Calculated properties

| Formula | Symmetry | Case | experiment | Theory | Result |
|---|---|---|---|---|---|
| Cs3AuCl2 | I4/mmm | - | - | GGA-PBEsol | volume 42.2 Å³/atom |
| MgSnN2 | I-42d | - | MgSnN2 (alloy, Fm-3m): band gap = 2.3 eV | B1WC | calculated band gap 2.10 eV |
| HfTaNb2N4 | P4mm | - | - | GGA-PBEsol | lowest optical phonon at the zone centre (negative if imaginary) 68.22 cm⁻¹ |
| MgRuPb2O6 (magnesium ruthenium lead oxide) | C2/m, No. 12 | - | - | r²SCAN | calculated band gap 0.00 eV |
| ordered Ge0.5Si0.5C | R3m, No. 160 | uniaxially strained by +1% along [0001] | - | GFN1-xTB (tight binding) | volume 12.3 Å³/atom |
| LuBS3 | C2/m, No. 12 | same cell size and shape as LaBS3 | - | r²SCAN | static dielectric constant 19.0 |
| L12 Rh3V | - | uniaxially strained by -1.2% along [001] | unstrained Rh3V (Pm-3m): volume = 13.66 Å³/atom (diffraction) | PET-MAD-S 1.6 (machine-learned potential) | volume 13.4 Å³/atom |
| Al | P6/mmm | - | - | r²SCAN | lowest optical phonon at the zone centre (negative if imaginary) -89.98 cm⁻¹ |
| Rh-Pt-Ga compound Rh2PtGa | P4/mmm, No. 123 | - | - | r2SCAN+SOC | density of states within about 0.2 eV of the Fermi level 0.740 states/eV per atom; mean Fermi velocity 4.033 10⁵ m/s |
| ZrNi2Si2 (zirconium nickel silicide) | I4/mmm, No. 139 | - | - | r²SCAN | resistivity times mean free path, ρλ (along c) 7.128 10⁻¹⁶ Ω m² |
| copper dialuminide | P2_1/m, No. 11 | - | CuAl2 (CuAl2 type, I4/mcm): band gap = 0 eV (a metal, no gap) | HSE | calculated band gap 0.00 eV |
| Ag2HgSnS4 | I-42m | -1% uniaxial strain along [001] | - | vdW-DF2 | volume 27.8 Å³/atom |
| Sr-Ag-Cu compound Sr2AgCu | R3m, No. 160 | - | - | GGA-PBEsol | Poisson's ratio (Hill average) 0.309; longitudinal speed of sound in a polycrystal 2.905 km/s; transverse speed of sound in a polycrystal 1.526 km/s; elastic Debye temperature 159.1 K |
| ordered Ta2Al0.5Ga0.5 | I422, No. 97 | - | - | GGA-PBEsol | lowest optical phonon at the zone centre (negative if imaginary) 90.49 cm⁻¹; resistivity from phonons at 300 K (in the basal plane) 54.35 μΩ cm; resistivity from phonons at 300 K (along c) 35.62 μΩ cm; electron-phonon coupling constant λ 0.577; electrons' mean free path at 300 K 3.357 nm |
| ZnCdSn2P2As2 | C2 | +3% uniaxial strain along [001], other dimensions held | - | PET-MAD-S 1.6 (machine-learned potential) | energy relative to the unstrained cell 5.940 meV/atom; uniaxial stress, positive in tension 2.458 GPa |
| Pd-Cu-Ga compound PdCuGa2 | P4/mmm, No. 123 | - | - | GGA-PBEsol | density of states within about 0.2 eV of the Fermi level 0.223 states/eV per atom; mean Fermi velocity 11.00 10⁵ m/s; shear modulus (Hill average) 21.59 GPa; Young's modulus (Hill average) 61.59 GPa; elastic constant C11 184.3 GPa; elastic constant C12 92.98 GPa |